DFT results

B3 magnesium telluride was studied in r2SCAN, where its cell volume per atom equals 34 Å^3/atom. When MgTe (P63mc) is measured, the volume is 33.00 Å³/atom (diffraction).
Within r2SCAN, Mn2La3S6Br [P21] is found to have a K_0 of 46 GPa.
Within HSE06+D3, TlAgS [Pnma] is found to have a Heyd–Scuseria–Ernzerhof (HSE06) bulk modulus B of 58 GPa, an elastic shear modulus μ at the HSE06 level of 18 GPa, an elastic modulus E at the HSE06 level of 49 GPa, an average acoustic velocity of 1.603 km/s and a G_min of 11.7 GPa.
Cu3AsS4 [I-42m] was studied in HSE06, where its cell volume per atom equals 18 Å^3/atom. Experimentally, Cu3AsS4 (Pmn21) has a volume of 18.27 Å³/atom (diffraction).
the Ga4Co2Mn (01-15) surface [R-3m] was studied in r2SCAN, where its surface formation energy equals 1.4 J m-2.
CaCuP [P63/mmc] was studied in r2SCAN, where its shear modulus of elasticity equals 57 GPa and its Young's modulus equals 138 GPa.
Within r2SCAN+rVV10, HgCo2S4 [Fd-3m] is found to have a formation energy from the elements of -0.4 eV atom⁻¹.
NbZrC2 [R-3m] was studied in r2SCAN, where its mass density equals 7.16 g/cm³, its E_hull (compound itself excluded from the hull) equals -4 meV atom⁻¹, its atomization energy per atom equals 7.68 eV atom⁻¹ and its N(E_F) equals 0.31 per eV per atom.